When PrRu4Si2 (Cmmm, orthorhombic) (no spin) is calculated with GGA-PBE, the volume is 16.3 Å³/atom. When LiCN (Pnma) is measured, the volume is 17.69 Å³/atom (diffraction). When LiCN (P63mc, hexagonal) is calculated with r²SCAN, the volume is 15.4 Å³/atom. We ran PBE0 on LiAl(SO4)2 (Cm, monoclinic) and found that its volume is 12.4 Å³/atom. We ran r²SCAN on CaMn2Ga2 (Immm, orthorhombic) and found that its volume is 19.2 Å³/atom. We ran r2SCAN+U on Mn3CrO6 (Ibca, orthorhombic) and found that its volume is 10.4 Å³/atom. We ran r²SCAN on MnBe3 (P63/mmc) and found that its volume is 9.0 Å³/atom. Experimentally, BaHgS2 (Pmc21) has a volume of 27.86 Å³/atom (296 K, diffraction). We ran r2SCAN+rVV10 on BaHgS2 (R-3m, rhombohedral) and found that its volume is 38.2 Å³/atom. We ran r²SCAN on CeOF2 (P21/c, monoclinic) and found that its volume is 12.8 Å³/atom. When K2SiAs2 (Ibam, orthorhombic) is calculated with HSEsol, the volume is 28.9 Å³/atom. Experiment gives SmAu2In (Fm-3m) a volume of 21.19 Å³/atom (diffraction). When L21 SmAu2In is calculated with r²SCAN, the volume is 21.7 Å³/atom. When KTaS3 (P21, monoclinic) is calculated with r2SCAN+rVV10, the volume is 24.8 Å³/atom. We ran r2SCAN+rVV10 on KNiO2 (Cmcm, orthorhombic) and found that its volume is 16.7 Å³/atom. When CoOs3As8 (P2/m, monoclinic) is calculated with r²SCAN, the volume is 16.6 Å³/atom. We ran r²SCAN on Na5MnO4 (Pmn21, orthorhombic) and found that its volume is 13.3 Å³/atom. We ran GGA-PBE on LuFe4Ge2 (Pnnm, orthorhombic) and found that its volume is 14.2 Å³/atom. We ran r²SCAN on Si3As2P (P2/m, monoclinic) and found that its volume is 27.7 Å³/atom. When ordered K0.2Li0.8Br (Cc, monoclinic) is calculated with r²SCAN, the volume is 28.4 Å³/atom. We ran r²SCAN on ZrRh2Si2 (I4/mmm) and found that its volume is 15.2 Å³/atom. We ran r²SCAN on Mn4Co3Al (R3m, rhombohedral) and found that its volume is 12.2 Å³/atom. We ran r2SCAN+D3 on Mg(OH)2·H2O (P21, monoclinic) and found that its volume is 7.4 Å³/atom. We ran r2SCAN+U+rVV10 on TiVBr2Cl2 (P2/m, monoclinic) and found that its volume is 24.5 Å³/atom. When La3MnSi6 (Cmcm, orthorhombic) is calculated with r²SCAN, the volume is 20.9 Å³/atom. Experiment gives FeAsO4 (P21/c) a volume of 12.36 Å³/atom (diffraction). We ran r2SCAN+U on FeAsO4 (Pmn21, orthorhombic) and found that its volume is 11.1 Å³/atom. We ran r2SCAN+D4 on IrSe2Br (Pca21) and found that its volume is 21.9 Å³/atom.